Task: estimate the an estimate of Ce³⁺'s light (r2SCAN+U ΔSCF and a learned potential's force constants, scaled to measurement) result for Cl4 Lu2 O1 (P4$_2$/n).
Answer: estimated energy of Ce³⁺'s 5d-4f emission 3.41 eV

Task: estimate the an estimate of Ce³⁺'s light (r2SCAN+U ΔSCF and a learned potential's force constants, scaled to measurement) result for LiBaGa2AlN4 (I4/m).
Answer: estimated energy of Ce³⁺'s 5d-4f emission 1.85 eV

Q: What does an estimate of Ce³⁺'s light (r2SCAN+U ΔSCF and a learned potential's force constants, scaled to measurement) give for Ba1 Ga1 Lu1 O2 S2 (Pnma)?
A: The estimated energy of Ce³⁺'s 5d-4f emission is 1.79 eV.

Task: estimate the an estimate of Ce³⁺'s light (PBEsol ΔSCF and a learned potential's force constants, scaled to measurement) result for Na1 O4 Si1 Y1 (Pnma).
Answer: estimated energy of Ce³⁺'s 5d-4f emission 3.21 eV

Q: What does an estimate of Ce³⁺'s light (PBEsol ΔSCF and a learned potential's force constants, scaled to measurement) give for Al1 Ba1 O5 Sr1 Y1 (Ima2)?
A: The estimated energy of Ce³⁺'s 5d-4f emission is 2.55 eV.

Task: estimate the an estimate of Ce³⁺'s light (r2SCAN+U ΔSCF and a learned potential's force constants, scaled to measurement) result for the sodium yttrium bromide NaYBr$_4$ (P2/c).
Answer: estimated energy of Ce³⁺'s 5d-4f emission 3.40 eV

Q: What does an estimate of Ce³⁺'s light (PBEsol ΔSCF and a learned potential's force constants, scaled to measurement) give for the potassium actinium oxide KAcO$_2$ (R-3m)?
A: The estimated energy of Ce³⁺'s 5d-4f emission is 2.46 eV.

Q: What does an estimate of Ce³⁺'s light (r2SCAN+U ΔSCF and a learned potential's force constants, scaled to measurement) give for Al1 H1 O4 Sr3 (I4/mcm)?
A: The estimated energy of Ce³⁺'s 5d-4f emission is 3.07 eV.

Q: What does an estimate of Ce³⁺'s light (PBEsol ΔSCF and a learned potential's force constants, scaled to measurement) give for B1 K2 N2 O4 Y3 (R-3m)?
A: The estimated energy of Ce³⁺'s 5d-4f emission is 2.23 eV.

Task: estimate the an estimate of Ce³⁺'s light (PBEsol ΔSCF and a learned potential's force constants, scaled to measurement) result for CaAl2SiO6 (P21/c).
Answer: estimated energy of Ce³⁺'s 5d-4f emission 3.27 eV

Task: estimate the an estimate of Ce³⁺'s light (PBEsol ΔSCF and a learned potential's force constants, scaled to measurement) result for Ca1 N1 O3 Si1 Y1 (Pnma).
Answer: estimated energy of Ce³⁺'s 5d-4f emission 2.01 eV

Q: What does an estimate of Ce³⁺'s light (PBEsol ΔSCF and a learned potential's force constants, scaled to measurement) give for Gd$_3$O(CO$_3$)$_3$(OH) (R32) (remark: in a strongly distorted host)?
A: The estimated energy of Ce³⁺'s 5d-4f emission is 3.19 eV.

Task: estimate the an estimate of Ce³⁺'s light (PBEsol ΔSCF and a learned potential's force constants, scaled to measurement) result for melilite-type Y$_2$Be$_2$SiO$_7$.
Answer: estimated energy of Ce³⁺'s 5d-4f emission 3.12 eV

Q: What does an estimate of Ce³⁺'s light (PBEsol ΔSCF and a learned potential's force constants, scaled to measurement) give for CaAl2O4 (P21/m)?
A: The estimated energy of Ce³⁺'s 5d-4f emission is 3.24 eV.

Q: What does an estimate of Ce³⁺'s light (r2SCAN+U ΔSCF and a learned potential's force constants, scaled to measurement) give for the barium magnesium gallium nitride BaMg$_2$Ga$_2$N$_4$ (P4/m)?
A: The estimated energy of Ce³⁺'s 5d-4f emission is 2.16 eV.

Task: estimate the an estimate of Ce³⁺'s light (r2SCAN+U ΔSCF and a learned potential's force constants, scaled to measurement) result for Al2 Ba1 Hf2 Mg1 O12 Y2 (I-42d).
Answer: estimated energy of Ce³⁺'s 5d-4f emission 2.68 eV

Task: estimate the an estimate of Ce³⁺'s light (r2SCAN+U ΔSCF and a learned potential's force constants, scaled to measurement) result for O5 Si1 Sr3 (P4/ncc) (site: Sr1).
Answer: estimated energy of Ce³⁺'s 5d-4f emission 2.57 eV

Q: What does an estimate of Ce³⁺'s light (PBEsol ΔSCF and a learned potential's force constants, scaled to measurement) give for Ba1 N2 O3 Si1 Y2 (I4cm)?
A: The estimated energy of Ce³⁺'s 5d-4f emission is 2.13 eV.

Q: What does an estimate of Ce³⁺'s light (PBEsol ΔSCF and a learned potential's force constants, scaled to measurement) give for Sr2LaAlO5 (Ima2)?
A: The estimated energy of Ce³⁺'s 5d-4f emission is 2.50 eV.

Q: What does an estimate of Ce³⁺'s light (PBEsol ΔSCF and a learned potential's force constants, scaled to measurement) give for B3 Li1 N6 Sr4 (Im-3m)?
A: The estimated energy of Ce³⁺'s 5d-4f emission is 2.53 eV.

Task: estimate the an estimate of Ce³⁺'s light (PBEsol ΔSCF and a learned potential's force constants, scaled to measurement) result for Ba2 Ca3 N6 Si2 (C2/m).
Answer: estimated energy of Ce³⁺'s 5d-4f emission 1.51 eV

Task: estimate the an estimate of Ce³⁺'s light (r2SCAN+U ΔSCF and a learned potential's force constants, scaled to measurement) result for the barium titanium oxide Ba$_2$TiO$_4$ (P2$_1$/c).
Answer: estimated energy of Ce³⁺'s 5d-4f emission 2.94 eV

Task: estimate the an estimate of Ce³⁺'s light (r2SCAN+U ΔSCF and a learned potential's force constants, scaled to measurement) result for Cl4 Lu2 S1 (C2/c).
Answer: estimated energy of Ce³⁺'s 5d-4f emission 3.03 eV

Q: What does an estimate of Ce³⁺'s light (PBEsol ΔSCF and a learned potential's force constants, scaled to measurement) give for Al9 Gd4 Lu2 N1 O23 Si1 (C2) (site: Gd1)?
A: The estimated energy of Ce³⁺'s 5d-4f emission is 2.02 eV.